First-principles data

Within r²SCANh, Pb3STeSe in C2/m ((100) biaxial strain, ε = +2.4%) is found to have a theoretical electronic band gap of 0.89 eV.
Within DFT (PBEsol), the Hf-Ta-Mn compound HfTa2Mn3 in I4/mmm (ordered, space group I4/mmm, 56% unlike pairs) (remark: doubtful: the cells may be in different spin or electronic states, so their differences needn't come from the stated change) is found to have a magnetic moment per atom of 0.05 μB per atom.
Mn2FePb3 in Cmmm was studied in DFT-LDA (remark: without LO-TO splitting), where its highest Γ-point phonon frequency equals 246 1/cm.
BeCu2GeS4 in I-4 was studied in DFT (PBEsol), where its median optical excitation energy equals 4.492 eV.
Within DFT-LDA, BiTeF in P63mc is found to have a formation energy of -1.17 eV atom⁻¹.
Ge6Se5Te in C2/m (+3% uniaxial strain along [100], other dimensions held) was studied in r2SCAN meta-GGA (remark: doubtful: the gap is so narrow that the bands may be crossed or inverted), where its theoretical electronic band gap equals 0.10 eV.
Within HSE06+D3, CS2 in Pnma (2 GPa) is found to have a lowest optical phonon frequency at Γ (imaginary shown as negative) of 31.92 1/cm.
Zr2VS4Te2 in Cm was studied in DFT-LDA, where its average DOS within approximately ±0.2 eV of the Fermi level equals 0.563 states/eV per atom, its spin polarisation near the Fermi level equals 63.24 % and its largest single-site spin moment (m_max) equals 1.013 Bohr magnetons.
C10H8BI2N2 in P-1 was studied in rVV10, where its K_0 equals 13 GPa.
LiAgHgSiSe4 in Pc was studied in DFT-LDA, where its theoretical electronic band gap equals 0.68 eV.
Within DFT-LDA, plutonium antimonide (PuSb) in Fm-3m ((001) biaxial strain, ε = +2.25%) is found to have a magnetic moment per atom of 2.51 μB per atom. When unstrained PuSb (Fm-3m) is measured, the saturation moment per atom is 0.335 μB (magnetization along the easy [100] axis).
yttrium sodium tin sulfide (YNaSn2S4) in P2/m was studied in SevenNet-l3i5 (machine-learned potential) (remark: without LO-TO splitting), where its highest Γ-point phonon frequency equals 247 1/cm.
Within r2SCAN meta-GGA, the Fe-Pt-Mn compound FePt2Mn6 in C2/m (in the unit cell of FePt2Ni6) is found to have an average distance from each atom to its closest neighbor of 2.486 Å and an average distance from the Mn site to its 12 nearest neighbors of 2.557 Å.
cobalt silicide (Co3Si) in P63/mmc (+1% axial strain in the [0001] direction) was studied in WC, where its average DOS within approximately ±0.2 eV of the Fermi level equals 1.107 states/eV per atom.
the Hf-Ta-Mo compound HfTa4Mo in Amm2 was studied in TM, where its average volume per atom equals 18.0 A^3/atom.
Within r2SCAN meta-GGA, niobium vanadium ruthenium silicide (NbVRu3Si2) in R3m ((0001) biaxial strain, ε_∥ = +3%, ε_⊥ = 0) is found to have an average distance from each atom to its closest neighbor of 2.552 Å, a shortest center-to-vertex distance in the V coordination polyhedron of 2.560 Å and a maximum distance from V to its first-shell neighbors of 3.118 Å.